Calculated properties

| crystal | symmetry | system | method | result | experiment |
|---|---|---|---|---|---|
| trigonal Zn2Pt2LaBa2CsC12 | P-3m1 | - | r²SCAN | average volume per atom 16.2 Å^3/atom | - |
| Nb4CN3 | P-6m2 | - | r²SCAN | rigidity modulus 200 GPa; elastic modulus (E) 495 GPa | - |
| monoclinic tantalum niobium oxide TaNb2O6 | P21/c | - | r²SCAN | rigidity modulus 86 GPa; elastic modulus (E) 227 GPa | - |
| monoclinic strontium bismuth selenide Sr4Bi6Se13 | P21/m | - | HSE06 | computed minimum vertical gap between the valence and conduction bands 0.89 eV; computed electronic band gap Eg with SOC included 0.47 eV | - |
| orthorhombic zirconium tantalum nitride ZrTa2N4 | Cmcm | (001) surface | r²SCAN | electron work function 3.63 eV | - |
| monoclinic IrSiTe | C2/c | - | r2SCAN+rVV10 | E_f -0.52 eV atom⁻¹ | - |
| cubic lithium molybdenum oxide Li2MoO4 | Fd-3m | - | r2SCAN+U+rVV10 | weighted surface energy of the Wulff shape 0.70 J m-2; flatness of the equilibrium crystal shape 1; crystal elongation from the Wulff construction 1; degree of sphericity of the equilibrium crystal habit 0.94; E_form (5 nm NP) -2.156 eV atom⁻¹ | - |
| monoclinic V7Li2Si4S16 | Pm | - | HSE06 | computed energy band gap 2.69 eV | - |
| orthorhombic Y-Mg-Cu compound YMg4Cu | Cmmm | - | r²SCAN | D_calc 3.15 g/cc; decomposition energy ΔEd (compound minus competing phases) -3 meV per atom; cohesive energy 2.61 eV atom⁻¹; total density of states (TDOS) at EF 0.49 per eV per atom | - |
| Li2Sr3Al2ON4 | P21/c | - | r²SCAN | E_f -1.39 eV atom⁻¹ | - |
| hexagonal osmium boride Os2B3 | P63/mmc | - | r²SCAN | rigidity modulus 227 GPa; elastic modulus (E) 558 GPa | - |
| rhombohedral lithium copper magnesium telluride Li3Cu3MgTe4 | R3m | - | r2SCAN+rVV10 | magnetic moment per atom 0.00 μB per atom | - |
| tetragonal Nb2Hf4Ba7O18N | I4/mmm | - | r²SCAN | E_f -3.36 eV atom⁻¹ | - |
| L10 PtCo | - | (100) surface | r²SCAN | electron work function 4.67 eV | - |
| trigonal Co-Ni-Al compound Co2NiAl3 | P-3m1 | - | r²SCAN | maximum local magnetic moment 0.83 μ_B; spontaneous magnetization 0.26 T; modulus of the electron spin polarization P(EF) 38 %; energy of the lowest non-ferromagnetic order relative to the ferromagnetic state 22 meV per magnetic atom | - |
| hexagonal ReB2 | - | H interstitial (H(i)) | r²SCAN | binding energy Eb of one inserted H atom -1.09 eV; partial atomic volume of a single added H atom 2.6 Å^3; net spin moment change of the simulation cell after inserting one hydrogen atom 0.00 μ_B | - |
| cubic MgO2 | - | - | r2SCAN+rVV10 | E_f -1.93 eV atom⁻¹ | formation enthalpy = -148.9 kcal/mol (298 K) |
| hexagonal iridium boride Ir3B | P63/mmc | - | r²SCAN | D_calc 19.62 g/cc; cohesive energy 6.96 eV atom⁻¹; total density of states (TDOS) at EF 0.701 per eV per atom | - |
| triclinic AlRbAs2S5 | P1 | - | HSE06 | computed energy band gap 2.65 eV | - |
| W2Se3S | R3m | (0001) surface | r²SCAN | specific surface energy 0.04 J m-2 | - |
| orthorhombic InBa2Sb2F | P212121 | - | r2SCAN+rVV10 | average volume per atom 31.8 Å^3/atom | - |
| tellurite (TeO2) | - | - | r2SCAN+rVV10 | average volume per atom 15.2 Å^3/atom | volume = 15.36 Å³/atom (diffraction) |
| cubic magnesium gallium selenide Mg4Ga6Se13 | I-43m | - | r2SCAN+rVV10, without spin-orbit coupling, at 300 K | DOS effective mass of electrons mde 0.20 m0; m*_DOS,h 5.59 m0 | - |
| monoclinic Cd5Hg5Te2S8 | P21 | - | HSE06 | computed minimum vertical gap between the valence and conduction bands 1.08 eV | - |